InGaSe2 (P3m1), sheet, 1 layer
functional: r2SCAN+D3(BJ)
remark: doubtful
ionization energy: 6.35 eV

monoclinic Al8Te2Se3S3 (Cm, no. 8), 2D sheet, 1 layer
functional: rev-vdW-DF2
remark: doubtful
ionization energy: 5.37 eV

indium arsenide (InAs), thin (110)-oriented layer, about 9 Å thick, with N for the outermost As
functional: DFT (PBEsol)
ionization energy: 4.84 eV

rhombohedral silver indium telluride (AgInTe2) (R-3m, no. 166), (11-20) surface plane, 4.2 Å film
functional: DFT (r2SCAN)
ionization energy: 5.56 eV

rutile SnO2 (P42/mnm), (100) surface, 7.2 Å film
functional: DFT (r2SCAN)
ionization energy: 8.34 eV
experiment: SnO2 (rutile, P42/mnm): ionisation energy = 8.5 eV

monoclinic BiSb3Se3Te3 (Cm, no. 8), 2D sheet, 2 layers
functional: PBE+D3(BJ)
remark: doubtful
ionization energy: 5.24 eV

chalcopyrite lithium indium telluride, (110) surface plane, 6.9 Å film
functional: DFT (PBEsol)
ionization energy: 5.43 eV

tetragonal Si2CO2 (I-4m2, no. 119), 2D sheet, 3 layers
functional: HSE06@PBE
ionization energy: 7.94 eV